DFT results

paraguanajuatite (Bi$_{2}$Se$_{3}$) was studied in PBE+D3(BJ), where its V/N equals 28.2 Å^3/atom. Experiment gives it a volume of 28.38 Å³/atom (diffraction).
B$_{4}$P$_{2}$AsSb (Cm, no. 8) was studied in PET-MAD-S 1.6 (machine-learned potential), where its Θ$_{D}$ (elastic) equals 703.0 K.
Ag$_{2}$In (P6$_{3}$/mmc, no. 194) was studied in DFT-PBE, where its mean density of states in a window of roughly ±0.2 eV centred on E$_{F}$ equals 0.258 states/eV per atom.
Sn2SSe3 (P-3m1) (+3% biaxial strain in the (0001) plane, other dimensions held) was studied in MACE-MPA-0+D3(BJ) (machine-learned potential), where its strain energy per atom equals 17.05 meV/atom and its mean in-plane stress (negative in compression) equals 3.404 GPa.
Within DFT (LDA), Pb$_{2}$BiTaO$_{6}$ (Amm2, no. 38) (+2.4% biaxial strain in the (001) plane) is found to have a harmonic mean of the directional hole effective masses of 0.616 m0.
fcc Cu (+3% uniaxial strain along [111]) was studied in GFN1-xTB (tight binding), where its strain energy per atom equals 1.666 meV/atom and its uniaxial stress σ (positive in tension) equals 1.560 GPa.
Within DFT-PBEsol, La$_{2}$GaAlO$_{6}$ (P4/mmm, no. 123) is found to have a unit cell dimension a of 3.821 Å, a c-axis lattice parameter of 7.644 Å, a density ρ of 6.999 g/cm3, an average nearest-neighbour interatomic distance of 2.051 Å, a shortest La nearest-neighbour distance of 2.688 Å and a longest La bond length in the first coordination shell of 2.717 Å.
Pd$_{2}$InSb (Pmma, no. 51) was studied in MACE-MPA-0 (machine-learned potential), where its lowest Γ-point phonon frequency excluding acoustic modes (imaginary reported as negative) equals 14.93 cm^-1.
Within DFT-PBEsol, BaCaPb$_{2}$O$_{6}$ (P4/mmm, no. 123) (remark: doubtful) is found to have a mean density of states in a window of roughly ±0.2 eV centred on E$_{F}$ of 0.104 states/eV per atom.
Zn$_{2}$SnGeO$_{6}$ (C2/m, no. 12) (+1% uniaxial strain along [001]) was studied in DFT-r2SCAN, where its m$_{e}$* equals 0.25 m0.
ordered W$_{0.5}$Mo$_{0.5}$Se$_{2}$ (P$\bar{6}$m2, no. 187) (-1.2% biaxial strain in the (0001) plane) was studied in GLLB-SC, where its calculated bandgap energy equals 1.27 eV. As measured, W0.5Mo0.5Se2 (monolayer, P63/mmc) has an optical gap of 1.57 eV (monolayer, 300 K, photoluminescence).
Within rev-vdW-DF2, Hf4ZrSe10 (P-3m1) (-1.6% biaxial strain in the (0001) plane) is found to have a V/N of 24.5 Å^3/atom.
MgZn2O3 (I-4m2) (+1.2% biaxial strain in the (001) plane) was studied in DFT-PBEsol, where its V/N equals 11.9 Å^3/atom.
Within DFT-PBEsol, 2H-InAs (remark: without LO-TO splitting) is found to have a highest Γ-point phonon frequency of 210 cm^-1. Experiment gives InAs (P63mc) a highest zone-centre phonon of 217.2 cm⁻¹ (nanostructure, 78 K, Raman scattering).
Li3CaMnAs3 (R-3) was studied in DFT-PBEsol, where its largest local magnetic moment (spin contribution) equals 2.065 μB.
cubic LaAlO$_{3}$ was studied in optB86b-vdW, where its V/N equals 10.9 Å^3/atom. Measurements on it find a volume of 11.11 Å³/atom (diffraction).
Within DFT-PBEsol, Zn6As3P (R-3m) is found to have a mean density of states in a window of roughly ±0.2 eV centred on E$_{F}$ of 0.192 states/eV per atom.
Within PET-OMat-S (machine-learned potential), Sc2AlGaO6 (Cm) (-1.2% biaxial strain in the (010) plane) is found to have a strain energy per atom of 3.545 meV/atom and a mean in-plane stress (negative in compression) of -4.257 GPa.
2H-GaP was studied in GFN1-xTB (tight binding), where its lowest Γ-point phonon frequency excluding acoustic modes (imaginary reported as negative) equals 71.84 cm^-1.
Sn3TiS4Se4 (P-3m1) was studied in DFT (LDA) (remark: doubtful: the gap is so narrow that the bands may be inverted), where its harmonic mean of the directional hole effective masses equals 0.554 m0.
InTaS$_{2}$Se$_{2}$ (Pm, no. 6) (-0.5% biaxial strain in the (100) plane) was studied in PBE+D3(BJ), where its V/N equals 23.2 Å^3/atom.
YAlO$_{3}$ (R32, no. 155) was studied in DFT-PBEsol, where its bulk modulus K equals 182 GPa. Experiment gives YAlO3 (Pnma) a bulk modulus of 192 GPa (isothermal equation of state from diffraction to 8.8 GPa).
YAl$_{3}$N$_{4}$ (C2/m, no. 12) was studied in DFT-PBE, where its density ρ equals 4.487 g/cm3, its average nearest-neighbour interatomic distance equals 2.034 Å, its unit cell dimension a equals 9.967 Å, its b lattice parameter equals 3.006 Å, its c-axis lattice parameter equals 5.627 Å and its lattice parameter β (conventional cell) equals 97.39 degrees.
SnSiGe$_{2}$O$_{8}$ (P$\bar{1}$, no. 2) (+1% biaxial strain in the (001) plane, other dimensions held) was studied in DFT-PBEsol, where its harmonic mean of the directional hole effective masses equals 1.494 m0, its strain energy per atom equals 2.879 meV/atom and its mean in-plane stress (negative in compression) equals 4.428 GPa.